| crystal | symmetry | system | method | cell volume per atom [Å³/atom] | lab value |
|---|---|---|---|---|---|
| ZrCu3Cs2F12 | P21/m, monoclinic | - | DFT-r2SCAN | 15.8 | volume = 16.13 Å³/atom (125 K, diffraction) |
| CuK7F9 | C2/m, monoclinic | - | DFT-r2SCAN | 18.0 | - |
| GaCoTh | P-62m, hexagonal | no spin | DFT-r2SCAN | 18.5 | - |
| Al5Be2Rh6 | R-3m, rhombohedral | - | DFT-r2SCAN | 12.7 | - |
| IrPSe | P213, cubic | - | DFT-r2SCAN | 16.5 | - |
| MnP-type PtGe | - | - | DFT-PBE | 16.9 | volume = 16.14 Å³/atom (diffraction) |
| NiGeAs2O6 | R3, rhombohedral | - | r2SCAN+rVV10 | 12.8 | - |
| Mo2RuSe4 | P-1, triclinic | - | DFT-r2SCAN | 21.8 | - |
| KMn2O4 | P1 | - | r2SCAN+U | 13.5 | - |
| Ga8O11 | P21/m, monoclinic | - | DFT-r2SCAN | 10.9 | - |
| Al2ScSbTe6 | Pm, monoclinic | - | r2SCAN+D3 | 32.1 | - |
| VLi2Br4 | Cmmm, orthorhombic | - | r2SCAN+U | 23.4 | - |
| NiCs2O3 | C2/c, monoclinic | - | DFT-r2SCAN | 24.7 | - |
| PdYbAs | P63/mmc, hexagonal | - | DFT-PBE | 20.8 | - |
| tetragonal CrB | - | - | DFT-r2SCAN | 8.2 | CrB (Cmcm): volume = 8.50 Å³/atom (diffraction) |
| Lu2O5H4 | P21, monoclinic | - | r2SCAN+D4 | 9.9 | - |
| Bi2NiMnO6 | P21/c | - | r2SCAN+U | 11.6 | - |
| PbGa4Hf5 | P4/m, tetragonal | - | DFT-r2SCAN | 19.3 | - |
| RaGe3 | P63/mmc | - | DFT-r2SCAN | 27.7 | - |
| PbI2 | P42/mnm, tetragonal | - | r2SCAN+rVV10 | 45.6 | PbI2 (R-3m): volume = 41.84 Å³/atom (diffraction) |
| Si2B15O13S9 | P-1, triclinic | - | r2SCAN+rVV10 | 13.2 | - |
| CoMgNaH4 | I4mm, tetragonal | no spin | DFT-r2SCAN | 9.0 | - |
| VLiCs2Cl6 | P-3m1, trigonal | - | r2SCAN+U+rVV10 | 26.4 | - |
| AlBe2CuSe4 | I-42m, tetragonal | - | DFT-r2SCAN | 19.4 | - |